Calculated properties

| compound | space group | system | method | remark | result | measured |
|---|---|---|---|---|---|---|
| TiPtSe4 | P2/m, #10 | at 1.5 gigapascals | r²SCAN+rVV10 | - | near-Fermi-level density of states (DOS, window half-width ≈ 0.2 eV) 0.196 states/eV per atom | - |
| Co2Pt | P-3m1, #164 | (0001) in-plane biaxial strain of +2%, no out-of-plane cell relaxation | PBEsol+SOC | - | magnetic moment 1.24 μB/atom | - |
| Co5CuTi6 | Cmmm, #65 | -2% (100) biaxial strain | PBEsol+DMFT | - | highest long-lived on-site d-electron moment in the paramagnetic (PM) phase 0.409 Bohr magnetons; maximum instantaneous local moment of a d shell 1.638 Bohr magnetons; mass enhancement factor 1.477 | - |
| C16H11BrO | P2_1/c, #14 | at 3 gigapascals | r²SCAN+D3(BJ) | doubtful: the cell isn't fully relaxed | volume 8.8 Å³/atom | C16H11BrO (P21/c) at ambient pressure: volume 10.64 Å³/atom (153 K, diffraction) |
| Hf5Cd4Al | P4/mmm | +1.5% biaxial strain in the (001) plane | r2SCAN | - | near-Fermi-level density of states (DOS, window half-width ≈ 0.2 eV) 0.847 states/eV per atom; average in-plane stress (tensile positive) 1.389 GPa | - |
| Hg5S2Te3 | I-4m2 | - | SG4 | - | computed E_gap 0.00 eV | - |
| HfPdCdAl | F-43m, #216 | - | LDA | - | volume 16.9 Å³/atom | - |
| C6H8N2Se2 | P2_1/c, #14 | - | r²SCAN+D3(BJ)+SOC | - | volume 11.5 Å³/atom | - |
| In3Te2S2 | C2/m, #12 | cell parameters taken from Sc3Te2S2 | r2SCAN | - | mean nearest-neighbour distance 2.710 Å; mean bond length between the In site and its 6 nearest neighbours 2.779 Å | - |
| Mg3NbAu4 | P4/mmm, #123 | -1% (001) biaxial strain | MS-PBEl | - | computed E_gap 0.00 eV | - |
| Nb2IrCo | R-3m, #166 | - | HSE06 | doubtful: the cell isn't fully relaxed | near-Fermi-level density of states (DOS, window half-width ≈ 0.4 eV) 0.682 states/eV per atom; spin polarisation near the Fermi level -1.71 %; maximum local spin moment 1.968 Bohr magnetons | - |
| PrAuAl3 | I4mm, #107 | - | PET-OMat-S (machine-learned potential) | - | bulk modulus B 86 GPa | - |
| Ruddlesden–Popper Sr3V2O7 | I4/mmm, #139 | at 1.5 gigapascals | PBEsol+DMFT | - | computed E_gap 0.00 eV | - |
| Li3AsO4 | P-43n | +3% biaxial strain in the (001) plane | rMGGAC | - | energy at which optical absorption first reaches 10 per micrometre 6.008 eV; R(589 nm) 6.329 %; real part of the complex refractive index at 589 nm 1.672; absorption index k at 589 nm 0.000; real part of the complex refractive index at 193 nm 2.027; absorption index k at 193 nm 0.255 | - |
| In6AlSb7 | R3, #146 | - | vdW-DF3-opt1 | without LO-TO splitting | highest phonon wavenumber at q = 0 (without LO–TO splitting) 286 cm-1 | - |
| C10H5ClF2As2OS | P-1, #2 | - | r²SCAN+D3(BJ) | - | volume 13.7 Å³/atom | - |
| InB3N3Sb | P3m1, #156 | - | HSE06 | - | computed E_gap 0.00 eV | - |
| ZnTe | F-43m, #216 | shear strain of +2.4% between the [110] and [001] directions | PBEsol | - | computed minimum direct band gap 1.175 eV | unstrained ZnTe (sphalerite, F-43m): band gap 2.25 eV (at Γ) |
| ZrNbPd12Sb2 | I4/mmm, #139 | - | PBEsol | - | E_form -0.51 eV per atom | - |
| BaRu2SiP | I4mm | -1% uniaxial strain along [001] | CHGNet 0.3.0 (machine-learned potential) | - | volume 20.8 Å³/atom | - |
| Cs2KInF4 | Cm, #8 | - | AM05 | doubtful: it includes the strain energy of another functional's geometry | E_form -2.37 eV per atom | - |
| CsNbCl6 | F-43m, #216 | - | HSE06 | - | bulk modulus B 4 GPa | - |
| MnNi2Al | P4/mmm, #123 | - | vdW-DF2 | - | magnetic moment 1.05 μB/atom | - |
| In3Ga3PSb5 | Pmm2, #25 | - | HSE06 | - | near-Fermi-level density of states (DOS, window half-width ≈ 0.4 eV) 0.331 states/eV per atom | - |